DFT results

Task: estimate the r²SCAN0 result for CS14 in R-3m (at 4.5 GPa).
Answer: computed smallest direct gap 4.116 eV

Q: What does MS2 give for Pb7S5Se2 in R-3m?
A: The computed band gap is 0.5 eV.

Q: What does HSE give for Mn2O3 (manganese(III) oxide) in R-3 (-3% biaxial strain in the (0001) plane)?
A: The magnetic moment is 1.6 μB per atom.

Task: estimate the rVV10 result for CH3Cl in P21/c.
Answer: computed smallest direct gap 5.097 eV

Task: estimate the MVS result for PdIn2F5 in P4/mmm (+2% biaxial strain in the (001) plane) (remark: doubtful: the k-mesh, or the interpolation on it, may be too coarse).
Answer: reflectance at 589 nm 4.547 %, refractive index at 589 nm 1.541 and extinction coefficient at 589 nm 0.033

Q: What does DD-r²SCANH give for ZnV2O6 in C2 (-2% uniaxial strain along [100])?
A: The computed smallest direct gap is 4.665 eV.
In experiments on unstrained ZnV2O6 (C2/m), the smallest direct gap is 2.6 eV (powder, diffuse reflectance).

Task: estimate the r²SCAN+SOC result for Ca2MgPt4Ge3 in P-4m2 (-2% biaxial strain in the (110) plane).
Answer: computed band gap 0.0 eV

Q: What does HSE give for Li3AgI4 in Amm2?
A: The density is 3.920 g/cm³ and the mean distance to the nearest neighbour is 2.785 Å.

Q: What does GGA-PBEsol give for MoRuCo4 in F-43m (remark: doubtful)?
A: The density is 10.34 g/cm³ and the mean distance to the nearest neighbour is 2.438 Å.

Task: estimate the HSE06+D3(BJ) result for C12H6S6 in C2/c (on the lattice of C12H6Se6).
Answer: computed band gap 1.9 eV

Task: estimate the HSE result for Mn5HgS4Se2 in P3m1.
Answer: volume 25 Å³ per atom

Q: What does r²SCAN give for Mn2Zn2N in P4/mmm (remark: doubtful: it relaxed to a cell whose proportions differ from the given one's by over 8%)?
A: The volume is 13 Å³ per atom.

Task: estimate the HSE result for Au6In in R-3.
Answer: formation energy 0.0 eV per atom

Task: estimate the MACE-MPA-0 (machine-learned potential) result for BaSr2Co3O6 in C2.
Answer: bulk modulus 78 GPa

Task: estimate the r²SCAN+SOC result for A15 Nb3Pt in Pm-3n (-1% biaxial strain in the (110) plane).
Answer: volume 17 Å³ per atom
When unstrained Nb3Pt (Pm-3n) is measured, the volume is 16.96 Å³/atom (diffraction).

Task: estimate the r²SCAN+D3(BJ) result for C7H3F2As in P21/m (at 4 GPa) (remark: doubtful).
Answer: hole mass (harmonic mean over directions) 1.989 m_e

Q: What does GGA-PBEsol give for Nb2PtLi3 in Pmm2?
A: The density of states within about 0.2 eV of the Fermi level is 0.586 states/eV per atom.

Q: What does MACE-MPA-0 (machine-learned potential) give for RhCo3Ni2 in Amm2?
A: The volume is 12 Å³ per atom.

Q: What does PET-OMat-S (machine-learned potential) give for WNi7 in Fm-3m?
A: The longitudinal speed of sound in a polycrystal is 5.616 km/s, the transverse speed of sound in a polycrystal is 2.932 km/s and the elastic Debye temperature is 434.3 K.

Task: estimate the r²SCAN+D3(BJ) result for VS2H in R3m.
Answer: volume 13 Å³ per atom

Q: What does GGA-PBEsol give for ScNbO4 (scandium niobate) in P-4m2?
A: The computed smallest direct gap is 2.186 eV.
Experiment gives ScNbO4 (monoclinic wolframite-type, P2/c) a band gap of 4.8 eV (powder, UV-vis diffuse reflectance).

Q: What does SCAN+rVV10 give for Ca2NbO4 in I4/mmm?
A: The formation energy is -3.1 eV per atom.

Task: estimate the r²SCAN result for Pd8Mn in I4/mmm (spins alternating (001) planes).
Answer: density of states within about 0.4 eV of the Fermi level 1.096 states/eV per atom and largest spin moment on one atom 4.124 μB

Task: estimate the HSE result for Ti5Ag3 in P4/mmm (remark: doubtful).
Answer: largest spin moment on one atom 1.153 μB

Task: estimate the r²SCAN result for Ag7Zn3 in C2/m (-3% biaxial strain in the (001) plane).
Answer: longest distance from Ag to its first shell of neighbours 2.981 Å and strain normal to the (001) plane 4.599 %

Task: estimate the r²SCAN result for Cd4AsSe2I in Ama2.
Answer: electron effective mass 0.08 electron masses

Task: estimate the HSE result for MgScNO in Pbcm (at 1.5 GPa).
Answer: lattice constant a 7.282 Å, lattice constant b 6.112 Å, lattice constant c 4.380 Å, density 3.382 g/cm³, mean distance to the nearest neighbour 2.045 Å and shortest distance from N to its first shell of neighbours 2.082 Å

Task: estimate the MS-PBEl result for MnPd2 in Cmcm (remark: not the ground state).
Answer: magnetic moment 1.5 μB per atom

Q: What does rVV10 give for Co2Te in Cmcm?
A: The formation energy is 0.0 eV per atom.

Q: What does AM05 give for Ba2AuAg3Ge4 in P-4m2?
A: The computed band gap is 0.0 eV.

Q: What does MACE-MPA-0 (machine-learned potential) give for ScNiCr2O6 in R3 (remark: not the ground state)?
A: The volume is 10 Å³ per atom.

Q: What does MACE-MPA-0 (machine-learned potential) give for SrPd2GaAl in I-4m2?
A: The formation energy is -0.7 eV per atom.